Q: What does DFT (r2SCAN) give for GaNiTa [F-43m]?
A: The mean atomic volume is 15.4 Å^3/atom.

Q: What does r²SCAN0 give for In2AgCuSe4 [I-4]?
A: The mean atomic volume is 26.2 Å^3/atom.

Task: estimate the DFT (PBEsol) result for Sr2ZnO2Br2 [C2/m] (+0.5% biaxial strain in the (100) plane).
Answer: mean atomic volume 21.4 Å^3/atom

Q: What does PET-OMAD-S (machine-learned potential) give for AlNaAsH [P63mc] (-1% strain applied along the [11-20] axis)?
A: The mean atomic volume is 18.4 Å^3/atom.

Q: What does DFT (r2SCAN) give for MoYO3 [Pnma] (+1.2% strain applied along the [001] axis) (remark: not the ground state)?
A: The mean atomic volume is 12.3 Å^3/atom.

Q: What does DFT (r2SCAN) give for orthorhombic perovskite InLaO3?
A: The mean atomic volume is 14.1 Å^3/atom.
In the lab, it shows a volume of 13.97 Å³/atom (295 K, diffraction).

Q: What does DFT (LDA) give for TiNiCuZn [F-43m]?
A: The mean atomic volume is 12.1 Å^3/atom.

Q: What does DFT (LDA) give for AuPd3Ca2 [R-3m]?
A: The mean atomic volume is 18.3 Å^3/atom.

Task: estimate the r²SCAN+rVV10 result for Mn3CrMo2 [R-3m] ((0001) plane strained biaxially by +0.5%).
Answer: mean atomic volume 12.3 Å^3/atom

Task: estimate the DFT (PBEsol) result for CuRh2Nb [Fm-3m].
Answer: mean atomic volume 14.0 Å^3/atom

Task: estimate the hybrid DFT (HSE06) result for InAuSc2 [P4/mmm] (at a pressure of 0.5 GPa).
Answer: mean atomic volume 20.9 Å^3/atom

Task: estimate the MS-B86bl result for Ga2SrO4 [C2].
Answer: mean atomic volume 15.1 Å^3/atom
When Ga2SrO4 (P21/c) is measured, the volume is 14.42 Å³/atom (diffraction).

Task: estimate the DFT (PBEsol) result for Pb2CdS3 [Immm].
Answer: mean atomic volume 23.7 Å^3/atom

Q: What does HISS+SOC give for Z phase (CrTaN)?
A: The mean atomic volume is 10.8 Å^3/atom.

Q: What does DFT (PBEsol) give for La2Ag2SiSn [P3m1]?
A: The mean atomic volume is 24.1 Å^3/atom.

Task: estimate the r²SCAN+SOC result for PtTe2 [P-3m1] (-1% uniaxial strain along [11-20]).
Answer: mean atomic volume 26.3 Å^3/atom
When unstrained PtTe2 (P-3m1) is measured, the volume is 24.43 Å³/atom (diffraction).

Task: estimate the SOGGA result for YRb2CsI6 [R3].
Answer: mean atomic volume 51.7 Å^3/atom

Task: estimate the r²SCAN+D3(BJ) result for NbTe2 [R3m].
Answer: mean atomic volume 26.9 Å^3/atom
When NbTe2 (C2/m) is measured, the volume is 26.20 Å³/atom (diffraction).

Q: What does PET-MAD-S 1.6+D3(BJ) (machine-learned potential) give for wakefieldite (VYO4)?
A: The mean atomic volume is 13.2 Å^3/atom.
Experiment gives it a volume of 13.28 Å³/atom (diffraction).

Q: What does PET-OMat-S (machine-learned potential) give for ZnTe [F-43m]?
A: The mean atomic volume is 29.5 Å^3/atom.
Measurements on ZnTe (F-43m) find a volume of 28.22 Å³/atom (diffraction).

Task: estimate the PET-OMat-S+D3(BJ) (machine-learned potential) result for HgCd5S6 [P1].
Answer: mean atomic volume 21.9 Å^3/atom

Task: estimate the DFT (r2SCAN) result for ordered In0.6Al0.4P0.8Sb0.2 [Imm2].
Answer: mean atomic volume 25.2 Å^3/atom

Q: What does DFT (PBEsol) give for Zn3Sc2Ge [R-3m]?
A: The mean atomic volume is 16.3 Å^3/atom.

Task: estimate the GAM result for PtSr4 [P2/m].
Answer: mean atomic volume 46.4 Å^3/atom

Task: estimate the PET-OMAD-S (machine-learned potential) result for Co3V2 [Immm] (at a pressure of 12 GPa).
Answer: mean atomic volume 10.5 Å^3/atom

Task: estimate the rSCAN result for IrAlO4 [Cmmm].
Answer: mean atomic volume 9.8 Å^3/atom

Q: What does PET-OMat-S (machine-learned potential) give for BaZnGa3 [I4mm]?
A: The mean atomic volume is 23.1 Å^3/atom.

Q: What does DFT (r2SCAN) give for Cr4N [Cmmm]?
A: The mean atomic volume is 10.3 Å^3/atom.

Q: What does DFT (LDA) give for InCsTe2 [I-4m2]?
A: The mean atomic volume is 37.0 Å^3/atom.
Experiment gives InCsTe2 (C2/c) a volume of 42.56 Å³/atom (293 K, diffraction).

Q: What does hybrid DFT (HSE06) give for In2MoZr3C2 [P3m1]?
A: The mean atomic volume is 17.2 Å^3/atom.

Task: estimate the PET-OMat-S (machine-learned potential) result for Ni4W [R-3m].
Answer: mean atomic volume 12.1 Å^3/atom
As measured, Ni4W (I4/m) has a volume of 11.67 Å³/atom (diffraction).

Task: estimate the DFT (PBEsol) result for ordered Si1.5Ge1.5N4 [R-3m].
Answer: mean atomic volume 9.1 Å^3/atom